At the PET-OMat-S (machine-learned potential) level, ScTaFeCo intermetallic in #99 shows a G_VRH of 70.04 GPa, a VRH Young's modulus of 180.6 GPa, a C11 of 260.4 GPa, a C12 of 92.65 GPa, a C13 of 93.50 GPa and a C33 of 210.2 GPa. When TaC (B1, Fm-3m) at ambient pressure is measured, the shear modulus is 220 GPa (300 K). When TaC (Fm-3m) at ambient pressure is measured, the Young's modulus is 560 GPa. At the SevenNet-0 (machine-learned potential) level, TaC (tantalum carbide) in #194 (at a pressure of 3 GPa) shows a G_VRH of 46.98 GPa, a VRH Young's modulus of 132.8 GPa and a relative enthalpy (rocksalt structure taken as zero) of 233.8 meV per atom. At the PBE+D3(BJ) level, HfSSe in #10 shows a G_VRH of 27.51 GPa and a VRH Young's modulus of 66.53 GPa. In the lab, MoSe2 (P63/mmc) at ambient pressure shows a C11 of 191 GPa (single crystal, micro-Brillouin light scattering) and a C12 of 49 GPa (single crystal, micro-Brillouin light scattering). At the DFT (LDA) level, 2H-MoSe2 in P63/mmc (at 1 GPa) shows a G_VRH of 43.65 GPa, a VRH Young's modulus of 106.2 GPa, a C11 of 200.5 GPa, a C12 of 48.66 GPa and a C13 of 19.08 GPa. At the PET-OMAD-S+D3(BJ) (machine-learned potential) level, WMoS2Se2 in #187 shows a G_VRH of 51.74 GPa, a VRH Young's modulus of 127.5 GPa, a C11 of 228.9 GPa, a C12 of 57.86 GPa, a C13 of 24.98 GPa and a C33 of 103.3 GPa. At the PET-OMat-S (machine-learned potential) level, Hf2W3N5 (hafnium tungsten nitride) in #187 shows a G_VRH of 144.6 GPa, a VRH Young's modulus of 374.8 GPa, a C11 of 537.9 GPa, a C12 of 156.0 GPa, a C13 of 195.8 GPa and a C33 of 586.6 GPa. At the PET-MAD-S 1.6 (machine-learned potential) level, RbClF2 in #166 shows a G_VRH of 12.53 GPa, a VRH Young's modulus of 32.23 GPa, a C11 of 33.92 GPa, a C12 of 16.07 GPa, a C13 of 16.20 GPa and a C33 of 72.26 GPa. At the PET-OMat-S (machine-learned potential) level, MgSn2SSe2 in #164 shows a G_VRH of 25.72 GPa, a VRH Young's modulus of 66.89 GPa, a C11 of 85.17 GPa, a C12 of 35.13 GPa, a C13 of 44.79 GPa and a C33 of 82.84 GPa.